Ir2TiMg (space group No. 225)
functional: r2SCAN
volume: 14.6 Å³/atom

Sc4TiAl3 (space group P4/mmm)
functional: r2SCAN
volume: 19.8 Å³/atom

AgNiO4 (space group No. 2)
functional: r2SCAN+U
volume: 10.7 Å³/atom

Sc2Cu2Ge4O13 (space group No. 11)
functional: r2SCAN
volume: 12.5 Å³/atom
measured: volume 12.42 Å³/atom (diffraction)

RhY6Se3S2 (space group No. 12)
functional: r2SCAN
volume: 23.2 Å³/atom

Sn2RbCs2F7 (space group No. 12)
functional: r2SCAN
volume: 23.4 Å³/atom

Cu5AgCl12 (space group No. 2)
functional: r2SCAN+rVV10
volume: 21.3 Å³/atom

Cs3Sn2Br5Cl2 (space group I4/mmm)
functional: r2SCAN+rVV10
volume: 39.6 Å³/atom

U2Ca3Na6O12 (space group No. 5)
functional: r2SCAN
volume: 14.2 Å³/atom

C16H20CoMo6N6O22 (space group No. 2)
functional: r2SCAN+rVV10
volume: 10.2 Å³/atom

Co3MnHf2 (space group No. 194)
functional: r2SCAN
volume: 14.0 Å³/atom

Ho2SiO4Se (space group No. 57)
functional: r2SCAN
volume: 13.8 Å³/atom